First-principles data

Q: What does r2SCAN give for CoMnTi₂ in P4/mmm?
A: The net magnetic moment is 0.06 μB/atom.

Task: estimate the PBEsol result for the (10-11) surface of PtNi2 in P-3m1 (6.4 Å film).
Answer: net magnetic moment 0.56 μB/atom

Q: What does revPBE give for Ni₅Pd₂(100) in C2/m (film 4.2 angstroms in thickness)?
A: The net magnetic moment is 0.62 μB/atom.

Q: What does r2SCAN give for NiPtCoFe in Pm?
A: The net magnetic moment is 1.46 μB/atom.
As measured, Fe0.25Co0.25Ni0.25Pt0.25 (alloy, Fm-3m) has a saturation moment per atom of 1.456 μB (50 K, isothermal magnetization curve).

Q: What does r2SCAN give for a film with its surfaces parallel to the (001) planes of FeNi (t_film ≈ 8 Å, surface ∥ parent {311}_cubic, outermost Fe → Ru)?
A: The net magnetic moment is 1.40 μB/atom.

Q: What does AM05 give for FeRuSr₂O₆ in Fm3̄m (remark: not the ground state)?
A: The net magnetic moment is 0.64 μB/atom.

Task: estimate the PBEsol result for MnP in Pnma.
Answer: net magnetic moment 0.62 μB/atom
Experiment gives it a saturation moment per atom of 0.645 μB (MnP type, in a saturating field, ferromagnetic state; metamagnetic below 50 K).

Task: estimate the PBE result for PdCoFe₂ in P4/mmm.
Answer: net magnetic moment 1.94 μB/atom

Task: estimate the PBE result for gamma-FeLiO₂(001) (film 8.4 angstroms in thickness) (remark: not the ground state).
Answer: net magnetic moment 0.96 μB/atom

Q: What does PBEsol give for PtNi(112̄0) in R3̄m (film 6.7 angstroms in thickness)?
A: The net magnetic moment is 0.53 μB/atom.

Task: estimate the PBEsol result for the (001) surface of RuCo2 in C2/m (11.4 Å film).
Answer: net magnetic moment 1.13 μB/atom

Task: estimate the revPBE result for OsCaBa₂O₆(110) in Fm3̄m (film 11.9 angstroms in thickness).
Answer: net magnetic moment 0.19 μB/atom

Q: What does r2SCAN give for HfNbTi2O8 in P422?
A: The net magnetic moment is 0.09 μB/atom.

Q: What does PBE give for the (110) surface of rock-salt MnO in Fm-3m (6.3 Å film) (remark: not the ground state)?
A: The net magnetic moment is 2.43 μB/atom.

Q: What does LDA give for Mn3InC in Pm-3m?
A: The net magnetic moment is 0.84 μB/atom.

Task: estimate the r2SCAN result for Co₃Ti₃SiGe₂ in P6̄.
Answer: net magnetic moment 0.18 μB/atom

Task: estimate the PBEsol result for NiCoFe₂(110) in Pmmm (film 8.2 angstroms in thickness).
Answer: net magnetic moment 1.95 μB/atom

Q: What does LDA give for Cu3Au-type Pt₃Mn(111) (film 20.1 angstroms in thickness)?
A: The net magnetic moment is 1.03 μB/atom.

Task: estimate the AM05 result for fcc Co.
Answer: net magnetic moment 1.64 μB/atom
Experimentally, it has a saturation moment per atom of 1.7 μB (close-packed cubic).

Task: estimate the LDA result for Fe₂LaBaO₆ in Fm3̄m.
Answer: net magnetic moment 0.62 μB/atom

Task: estimate the r2SCAN result for a two-dimensional crystal of ordered CrI₀.₅Br₂.₅.
Answer: net magnetic moment 0.75 μB/atom

Q: What does optB88-vdW give for a two-dimensional crystal of SnVSe₄ in P2/m (2 ML)?
A: The net magnetic moment is 0.14 μB/atom.

Task: estimate the WC result for Li4MnFe3As4O16 in Pm (remark: not the ground state).
Answer: net magnetic moment 0.61 μB/atom

Q: What does r2SCAN give for CrCsS₂(112̄0) in R3̄m (film 5.5 angstroms in thickness)?
A: The net magnetic moment is 0.58 μB/atom.

Task: estimate the PBEsol result for full-Heusler Co₂FeGe(110) (film 6.0 angstroms in thickness).
Answer: net magnetic moment 1.23 μB/atom

Task: estimate the PBEsol result for MnRbSb in P4/nmm (remark: not the ground state).
Answer: net magnetic moment 1.36 μB/atom

Q: What does PBEsol give for a two-dimensional crystal of VInSe₄ in P2/m (layer number N = 1)?
A: The net magnetic moment is 0.06 μB/atom.

Q: What does r2SCAN give for NiPdCoFe₃(010) in Amm2 (film 5.5 angstroms in thickness)?
A: The net magnetic moment is 2.01 μB/atom.

Q: What does PBE give for RuFeCTe in Pmn21?
A: The net magnetic moment is 0.41 μB/atom.

Task: estimate the PBEsol result for Co₃MgO₄(100) in C2/m (film 14.3 angstroms in thickness) (remark: not the ground state; doubtful).
Answer: net magnetic moment 1.12 μB/atom

Task: estimate the PBEsol result for CoNiPd2 in Pmm2.
Answer: net magnetic moment 0.79 μB/atom

Q: What does LDA give for a film with its surfaces parallel to the (001) planes of HfO₂ (thickness ≈ 8 Å, V substituted for the outermost Hf)?
A: The net magnetic moment is 0.13 μB/atom.